Simulation summary

- Ti₇Mn₈Ga [Pm3̄m, cubic]: r2SCAN computed band gap 0.0 eV
- ScF₃ (scandium fluoride) [P6₃22, hexagonal]: DD-r²SCANH computed band gap 12.7 eV
- Mg₂Ga₂O₃ [P2/m, monoclinic]: r2SCAN computed band gap 0.0 eV
- SmCrS₃ [Pnma, orthorhombic]: HSE06 (remark: 4f levels left out) computed band gap 1.1 eV
- NiS₂ (nickel disulfide) [Pnnm, orthorhombic]: r2SCAN computed band gap 0.3 eV; vs measured: NiS2 (vaesite, Pa-3): band gap = 0.3 eV (300 K, approximate value)
- LiMgIrH6 [F-43m]: HSE06 computed band gap 4.5 eV
- CsBO2 [I4/mcm]: r2SCAN computed band gap 5.2 eV
- Sc4As3 [I4/mmm]: r²SCAN+rVV10 computed band gap 0.0 eV
- Fe4Mo2O9 [P-1]: r²SCANh computed band gap 0.8 eV
- MgPNS₂ [Cmc2₁, orthorhombic]: r²SCAN+rVV10 computed band gap 2.1 eV
- Cu₅ScO₄ [Pbcn, orthorhombic]: r2SCAN computed band gap 1.3 eV
- PbRuTeO₆ [P3̄1c, trigonal]: HSE06 computed band gap 2.0 eV
- Mg₂Al₂C₂S [R3̄m, rhombohedral]: HSE06 computed band gap 2.5 eV
- PbSc2Se4 [Pnma]: r²SCAN+rVV10 computed band gap 1.5 eV
- VIrSi [Pnma, orthorhombic]: r²SCAN+rVV10 computed band gap 0.0 eV
- CsK₆NaGe₄Si₄ [P2₁/c, monoclinic]: HSE06 computed band gap 1.6 eV
- NaSrNb3Te3O18 [P-3m1]: PBEsol computed band gap 1.2 eV
- Li3Fe2O5 [Cc]: r²SCAN+U computed band gap 0.8 eV
- NaCrP₂S₆ [P2₁/c, monoclinic]: r2SCAN computed band gap 2.1 eV
- CoGaB [P2₁/m, monoclinic]: r2SCAN computed band gap 0.0 eV
- SrY₂NiO₅ [Immm, orthorhombic]: r²SCAN+U computed band gap 2.9 eV
- LiMgH3 [R-3]: r2SCAN computed band gap 4.5 eV
- Mg₆Ti₈N₇ [R3̄m, rhombohedral]: r2SCAN computed band gap 0.0 eV
- Ni₂MnGeO₆ [R3, rhombohedral]: r²SCAN+U computed band gap 1.0 eV
- TeSeO [P2₁, monoclinic]: r²SCAN+rVV10 computed band gap 1.1 eV
- ZrSe4 [P-3m1]: r²SCAN+rVV10 computed band gap 0.0 eV
- Cu₂VO₅ [P1̄, triclinic]: HSE06 computed band gap 2.1 eV
- RbTiCdAs2 [Imma]: r2SCAN computed band gap 0.0 eV
- Be2SiC2 [P-4m2]: HSE06 computed band gap 1.5 eV
- GaAl3O6 [P-1]: GW (G0W0@r²SCAN) computed band gap 7.1 eV; vs measured: GaAl3O6 (alloy, R-3c): band gap = 7.88 eV (film, XPS energy-loss onset)
- Nb₇O₈ [Cmmm, orthorhombic]: r2SCAN computed band gap 0.0 eV
- ScMnAl [P4/nmm, tetragonal]: r²SCAN+rVV10 computed band gap 0.0 eV